MoNb2Si3Ge3 (C2)
functional: DFT (PBEsol)
density of states within about 0.2 eV of the Fermi level: 0.342 states/eV per atom

BaGeAs₂O₈ (C2/m), (001) plane strained biaxially by -0.8%
functional: HSE06 hybrid DFT
theoretical smallest direct gap: 5.102 eV
median energy of the optical transitions: 12.33 eV

TiReCo₄ (F4̄3m)
functional: DFT (PBEsol)
net magnetic moment: 0.33 μB per atom

MgZnO₂ (Pm)
functional: DFT (PBEsol)
formation energy: -2.10 eV per atom

Si₂PN₃ (P2₁), lattice fixed to that of Ge₂PN₃
functional: r2SCAN meta-GGA
mean distance to the nearest neighbour: 1.689 Å
mean distance from the Si site to its 3 nearest neighbours: 1.845 Å

ScBi (P2₁3)
functional: mBEEF
density of states within about 0.2 eV of the Fermi level: 0.664 states/eV per atom

BaMg₂La (Fm3̄m), lattice fixed to that of CaMg₂La
functional: DFT (PBEsol)
mean distance to the nearest neighbour: 3.393 Å
mean distance from the Ba site to its 8 nearest neighbours: 3.393 Å

Na₂AgPS₄ (I4̄)
functional: DFT (PBEsol)
hole mass (harmonic mean over directions): 1.117 m_e

PbNiC₂O₆ (R3̄m)
functional: HSE06 hybrid DFT
theoretical band gap: 4.32 eV

Au₂HgGeS₄ (I4̄2m)
functional: SCAN
volume: 22.4 Å³ per atom

ScSbS₂ (C2/c)
functional: r2SCAN+SOC
theoretical band gap: 0.00 eV

TiSe2 (P63/mmc)
functional: r2SCAN+rVV10
density of states within about 0.2 eV of the Fermi level: 0.284 states/eV per atom

ScSb₃Se₄Te₂, ultrathin sheet, uniaxial strain of +1% in the sheet plane, transverse to the shortest primitive vector
functional: DFT (PBEsol)
remark: doubtful
ionization potential: 5.59 eV

LaBi₂O₄Cl (P4/mmm), (001) plane strained biaxially by +1%
functional: PBEsol+D3(BJ)-ATM
theoretical band gap: 1.04 eV
observed: unstrained LaBi2O4Cl (P21/c): band gap 2.79 eV (powder, optical absorption edge)

ZrFeCo₄ (F4̄3m)
functional: PET-OMat-S (machine-learned potential)
longitudinal speed of sound in a polycrystal: 5.153 km/s
transverse speed of sound in a polycrystal: 2.417 km/s
elastic Debye temperature: 345.4 K

TiMo₃S₆Te₂ (P3m1)
functional: r2SCAN+D3(BJ)
density of states within about 0.4 eV of the Fermi level: 0.216 states/eV per atom

CoRh (Pnma)
functional: r2SCAN+SOC
net magnetic moment: 1.46 μB per atom

CsMnC₃N₃ (Fm3̄m), uniaxial strain ∥ [111]: -0.75%
functional: DFT (PBEsol)
lattice constant a: 9.961 Å
density: 3.575 g/cm³
mean distance to the nearest neighbour: 1.570 Å
shortest distance from N to its first shell of neighbours: 1.186 Å
longest distance from N to its first shell of neighbours: 1.186 Å
mean transverse strain: 0.340 %

HfNbSi₂C₄ (P3m1)
functional: DFT (PBEsol)
formation energy: -0.01 eV per atom

Cs₂In₂Bi₂S (I4/mmm)
functional: HSE06 hybrid DFT
remark: doubtful: it includes the strain energy of another functional's geometry
formation energy: -0.37 eV per atom

Ti2NbN3 (Immm)
functional: optB88-vdW
density of states within about 0.2 eV of the Fermi level: 0.445 states/eV per atom

Ca₃RuS₆ (R3̄c)
functional: r2SCAN meta-GGA
density of states within about 0.4 eV of the Fermi level: 0.635 states/eV per atom

WSn₂S₆ (C2/m), uniaxial strain ∥ [010]: -2%
functional: rev-vdW-DF2
volume: 22.0 Å³ per atom

MgTi2O4 (Fd-3m), -3.6% biaxial strain in the (111) plane, other dimensions held
functional: r2SCAN meta-GGA
mean distance to the nearest neighbour: 1.921 Å
shortest distance from Ti to its first shell of neighbours: 2.006 Å
longest distance from Ti to its first shell of neighbours: 2.013 Å